Computed values

OFR2 run on Ti2Nb3CrN6 (space group P3m1) finished: magnetic moment = 0.2 μB per atom
revPBE0 run on orthorhombic CdMnSSe (space group Pmm2), collinear AFM, moments changing sign from one (110) plane to the next finished: magnetic moment = 0.0 μB per atom
HSE12 run on beta-O (space group R-3m) finished: magnetic moment = 1.0 μB per atom
DFT (r2SCAN) run on FePdPtAu5 (space group Pmm2) (remark: not the ground state) finished: magnetic moment = 0.5 μB per atom
LAK run on tetragonal Sr₂CrTaO₆ (space group P4/mbm) (remark: not the ground state) finished: magnetic moment = 0.3 μB per atom
hybrid DFT (HSE06) run on tetragonal LuFeC₂ (space group P4/nmm) finished: magnetic moment = 0.4 μB per atom
DFT (PBEsol) run on trigonal PdCo₆Au₂In₃ (space group P3m1) finished: magnetic moment = 0.7 μB per atom
DFT (PBEsol) run on tetragonal YMnNiGe₂ (space group I4̄m2) finished: magnetic moment = 0.6 μB per atom
DFT (PBEsol) run on orthorhombic CuFe₃PtNi (space group Pmm2), at 2.5 gigapascals finished: magnetic moment = 1.5 μB per atom
hybrid DFT (HSE06) run on monoclinic NiVO₄ (space group P2/c), at 4.5 gigapascals finished: magnetic moment = 0.2 μB per atom
DFT (r2SCAN) run on trigonal Rb₂RuF₆ (space group P3̄m1), in the Cs₂RuF₆ lattice finished: magnetic moment = 0.2 μB per atom
PBEsol+U run on wolframite-type MnMoO₄, -1.5% (001) biaxial strain finished: magnetic moment = 0.8 μB per atom
DFT (PBEsol) run on Sc2Ru3Co (space group R-3m), +2% uniaxial strain along [0001], other dimensions held finished: magnetic moment = 0.1 μB per atom
WC run on LiFeO2 (space group I41/amd) finished: magnetic moment = 0.7 μB per atom
hybrid DFT (HSE06) run on tetragonal NbVF₆ (space group I4/mmm), +2% (110) biaxial strain finished: magnetic moment = 0.0 μB per atom
DFT (r2SCAN) run on Na2Co2O3F2 (space group C2) finished: magnetic moment = 0.0 μB per atom
DFT (r2SCAN) run on tetragonal NpNi₂Si₂ (space group I4/mmm), (110) biaxial strain, ε∥ = +2.25%, ε⊥ = 0 finished: magnetic moment = 0.1 μB per atom
DFT (PBEsol) run on tetragonal Ni₉ZnSb₂ (space group P4/mmm) finished: magnetic moment = 0.0 μB per atom
LC-ωPBE run on monoclinic C₈H₂₀AsLiO₄ (space group C2/c) finished: magnetic moment = 0.1 μB per atom
DFT (r2SCAN) run on monoclinic Li₂MnZrSe₄ (space group P2/m), collinear AFM, moments changing sign from one (100) plane to the next finished: magnetic moment = 0.0 μB per atom
OFR2 run on B19 TiAu (space group Pmma), at 10 GPa (remark: doubtful) finished: magnetic moment = 0.5 μB per atom
r2SCAN-L run on orthorhombic MnCo₃Pd (space group Imm2) finished: magnetic moment = 1.5 μB per atom
PBEsol+SOC run on tetragonal FeCo₂Ni (space group P4/mmm), in the WCo₂Ni lattice finished: magnetic moment = 1.6 μB per atom
hybrid DFT (HSE06) run on CrIr7 (space group Fm-3m), +1.5% biaxial strain in the (111) plane finished: magnetic moment = 0.2 μB per atom
DFT (r2SCAN) run on cubic IrMn₇ (space group Fm3̄m), +1% [001] uniaxial strain finished: magnetic moment = 3.5 μB per atom
vdW-DF2 run on orthorhombic UO₂Br (space group Cmcm) finished: magnetic moment = 0.2 μB per atom
hybrid DFT (HSE06) run on orthorhombic CeCuHf₂N₄ (space group Cmcm) finished: magnetic moment = 0.1 μB per atom
HISS run on orthorhombic Co₂NiAgAl₄ (space group Pmm2) finished: magnetic moment = 0.4 μB per atom
OFR2 run on monoclinic Pd₂CrTe₄ (space group C2/m), moments aligned ↑↑↓↓ finished: magnetic moment = 0.0 μB per atom
rVV10 run on trigonal Pb₂VMo₂Se₁₀ (space group P3̄m1) finished: magnetic moment = 0.1 μB per atom
hybrid DFT (HSE06) run on La2Ni3MnGa4 (space group P-4m2) finished: magnetic moment = 0.4 μB per atom
vdW-DF-cx run on rokühnite (H₄FeO₂Cl₂), -1.5% [001] uniaxial strain finished: magnetic moment = 0.4 μB per atom; vs experiment: unstrained H4FeO2Cl2 (C2/m): saturation moment per atom 0.4722 μB (in a saturating field, 4 K, static-field magnetization)